DFT results

crystal & space group & system & theory & remark & result & experiment \\
\hline
CaMg2Sb2 & P-3m1 & -1.2% uniaxial strain along [1-100] & GLLB-SC & - & calculated band gap E$_{g}$ 1.82 eV & - \\
LiDy$_{2}$Co$_{2}$ intermetallic & No. 127 & - & PBE & - & average volume per atom 19.1 Å3/atom & - \\
B1 NaCl & - & - & HSE06@PBE & - & calculated band gap E$_{g}$ 6.49 eV & band gap 8.97 eV \\
ZrSiO$_{4}$ & No. 216 & using the GeSiO$_{4}$ cell parameters & PBE & - & avg. NN distance r$_{NN}$ 1.576 Å; avg. NN distance at the Zr site (4 neighbors) 1.817 Å & - \\
barium lead titanium oxide (BaPbTi$_{2}$O$_{6}$) & No. 107 & - & PBE & - & lattice constant a 5.502 Å; D$_{calc}$ 6.334 g/cc; avg. NN distance r$_{NN}$ 2.024 Å; shortest Pb nearest-neighbour distance 2.474 Å; longest Pb–neighbour distance in the first coordination sphere 2.474 Å & - \\
sphalerite ZnSe & - & - & PBEsol & - & average volume per atom 22.4 Å3/atom & volume 22.55 Å³/atom (diffraction) \\
ordered Hg$_{0.5}$Zn$_{0.5}$S & No. 156 & ε_[11$\bar{2}$0] = +2%, uniaxial & PET-OMat-S+D3(BJ) (machine-learned potential) & - & average volume per atom 22.7 Å3/atom & - \\
magnesium yttrium germanide (MgY$_{2}$Ge$_{2}$) & No. 127 & - & LDA & - & average volume per atom 21.2 Å3/atom & - \\
Li$_{2}$MnSbO$_{4}$ & No. 31 & - & PBE+U & - & maximum atom-resolved spin moment 4.510 μB & - \\
ordered InGa$_{0.5}$Al$_{0.5}$O$_{3}$ & No. 146 & -0.8% (0001) biaxial strain & PBE0@PBE & - & calculated band gap E$_{g}$ 4.21 eV & - \\
RuCo$_{11}$ intermetallic & No. 25 & -1% (001) biaxial strain & PBE & - & lattice constant a 2.496 Å; lattice parameter b 12.04 Å; c 4.402 Å; D$_{calc}$ 9.408 g/cc; avg. NN distance r$_{NN}$ 2.457 Å; shortest Co nearest-neighbour distance 2.437 Å & - \\
ordered Mg$_{0.5}$Cd$_{0.5}$S$_{0.5}$Se$_{0.5}$ & No. 156 & -1.2% (10$\bar{1}$0) biaxial strain & PBE & - & lowest q = 0 optical phonon frequency ν$_{opt}$ (minus sign if imaginary) 57.21 cm^-1; ε$_{∞}$ (isotropic average) 5.432; zero-frequency electronic refractive index (directional average) 2.331 & - \\
Ge$_{2}$SbGaTe$_{5}$ & No. 156 & +1% (0001) biaxial strain & rev-vdW-DF2 & - & average volume per atom 28.6 Å3/atom & - \\
HfPtSi & F-43m & - & rVV10 & - & hole conductivity effective mass (directional harmonic mean) 0.395 mₑ; VRH shear modulus G 58.77 GPa; modulus of elasticity (Hill average) 156.5 GPa; c$_{11}$ 209.7 GPa; c$_{12}$ 126.7 GPa & - \\
SnSiN$_{2}$O & No. 9 & - & PBEsol & - & D$_{calc}$ 4.254 g/cc; avg. NN distance r$_{NN}$ 1.739 Å; lattice constant a 9.610 Å; lattice parameter b 5.949 Å; c 5.215 Å; β (conventional cell) 92.12 ° & - \\
Na$_{2}$GeO$_{3}$ & No. 36 & -3% (001) biaxial strain & r2SCAN & doubtful & hole conductivity effective mass (directional harmonic mean) 3.595 mₑ & - \\
InGa2P3 & Cmc21 & -1% uniaxial strain along [100] & GFN1-xTB (tight binding) & - & average volume per atom 23.3 Å3/atom & - \\
potassium mercury arsenide (KHgAs) & No. 186 & using the KSnAs cell parameters & PBE & doubtful & density of states N(E) averaged over approximately E$_{F}$ ± 0.2 eV 0.447 states/eV per atom & - \\
Li$_{7}$Sn$_{2}$ intermetallic & No. 65 & - & r2SCAN+SOC & - & density of states N(E) averaged over approximately E$_{F}$ ± 0.4 eV 0.141 states/eV per atom; VRH shear modulus G 25.96 GPa; modulus of elasticity (Hill average) 59.86 GPa; Hill-averaged Poisson ratio 0.153; longitudinal acoustic velocity (polycrystalline average) 4.610 km/s; aggregate shear-wave velocity V$_{S}$ 2.951 km/s & - \\
Hf3GeSi2N8 & Pm & - & GLLB-SC & doubtful & hole conductivity effective mass (directional harmonic mean) 2.822 mₑ & - \\
Rb$_{5}$F$_{4}$I & No. 123 & at 1.5 GPa & SevenNet-0+D3(BJ) (machine-learned potential) & - & average volume per atom 27.3 Å3/atom & - \\
ordered Ba$_{0.5}$Sr$_{0.5}$TiO$_{3}$ & No. 160 & -2% (0001) biaxial strain & PBEsol & doubtful & shortest Sr nearest-neighbour distance 2.725 Å; longest Sr–neighbour distance in the first coordination sphere 2.857 Å & - \\
indium lead iodide (In$_{4}$PbI$_{6}$) & No. 55 & - & PBEsol & - & calculated band gap E$_{g}$ 1.45 eV & - \\
spinel CdIn$_{2}$O$_{4}$ & - & +2.4% (001) biaxial strain & PET-MAD-S 1.6 (machine-learned potential) & - & energy relative to the unstrained structure 6.024 meV atom⁻¹; direction-averaged in-plane stress σ$_{ip}$ (positive for tension) 2.843 GPa & - \\